DFT results

GW (G0W0 from r²SCAN) gives BaCN2 (#166) ((0001) in-plane biaxial strain of +1%, no out-of-plane cell relaxation) a computed minimum direct band gap of 5.706 eV. DFT (PBEsol) predicts that CdHfN2 (#166) has a lowest zone-centre optic mode frequency (negative when imaginary) of 62.73 cm-1, a ⟨ε_∞⟩ of 9.618 and a zero-frequency electronic refractive index (directional average) of 3.101. HSE06 hybrid DFT gives Bi2GeS5Sn (#160) (remark: doubtful: the gap is so narrow that the bands may be crossed or inverted) a computed energy band gap of 0.12 eV. HSEsol gives ZrHf3N4 (I4/mmm) a DOS within ~0.2 eV of E_F of 0.259 states/eV per atom. DFT (PBEsol) predicts that Ag2La2O5 (#12) has a Debye temperature from elastic constants of 324.8 K. revTPSS gives YGe (P21/m) a computed energy band gap of 0.00 eV. In the lab, YGe (Cmcm) shows a band gap of 0 eV (metallic, no gap). DFT-LDA predicts that Ba3La4O9 (#155) (remark: doubtful: it includes the strain energy of another functional's geometry) has a formation energy from the elements of -3.38 eV/atom. r2SCAN meta-GGA gives Hg3MgS2Te2 (#160) ((0001) in-plane biaxial strain of +2%, no out-of-plane cell relaxation) (remark: without LO-TO splitting) an ω_max(Γ) of 262 cm-1. SCAN+rVV10 predicts that Ta2AlC MAX phase (P63/mmc) has a V/N of 14.0 Å^3/atom. SOGGA gives Cu3Y3SeS5 (P31m) an electron effective mass of 0.13 m₀. HSE06 hybrid DFT gives O4PtTi (#109) (in the unit cell of SnPtO4) a computed energy band gap of 2.13 eV. r2SCAN meta-GGA predicts that La4PdAg3 (P4/mmm) has a DOS within ~0.2 eV of E_F of 0.932 states/eV per atom. RPA@r²SCAN gives LaNaTe2 (#166) a formation energy from the elements of -1.58 eV/atom. MACE-MPA-0 (machine-learned potential) predicts that CNNbTa (#186) (remark: without LO-TO splitting) has an ω_max(Γ) of 542 cm-1. SevenNet-0 (machine-learned potential) predicts that CoPt8 (#139) (remark: without LO-TO splitting) has an ω_max(Γ) of 147 cm-1. HSE06 hybrid DFT predicts that InN3Sc2 (#71) (pressurized to 5 GPa) has a computed energy band gap of 2.24 eV. DD-r²SCANH predicts that HfO4Sn (#15) has a computed energy band gap of 5.85 eV. HSE06 hybrid DFT gives 2H-GaP a computed minimum direct band gap of 2.206 eV. Experimentally, GaP (P63mc) has a band gap of 2.19 eV (nanostructure, film, 10 K, photoluminescence excitation). DFT-LDA gives AuCu4Sc (#216) (in the unit cell of ScNi4Au) a DOS within ~0.2 eV of E_F of 0.528 states/eV per atom. TPSSh gives Al2GaIn2N5 (#119) a computed minimum direct band gap of 1.661 eV. SevenNet-l3i5 (machine-learned potential) gives Ag2HgSe4Sn (#121) a second-order elastic constant C44 of 15.46 GPa, a VRH Poisson's ratio of 0.377, a polycrystalline longitudinal elastic wave velocity v_l of 3.089 km/s, a transverse acoustic velocity v_T in polycrystalline form of 1.373 km/s and a Debye temperature from elastic constants of 149.6 K. revTPSS predicts that Al2InNSb2 (#8) (in the unit cell of InGa2NSb2) has a DOS within ~0.2 eV of E_F of 0.167 states/eV per atom. DFT (PBEsol) predicts that Lu2O7Si2 (#12) (pressurized to 8 GPa) has a total (electronic + ionic) dielectric constant of 9.0. PET-MAD-S 1.6 (machine-learned potential) predicts that Cu2In (Cmcm) (at 2 GPa) has a lowest zone-centre optic mode frequency (negative when imaginary) of 86.16 cm-1.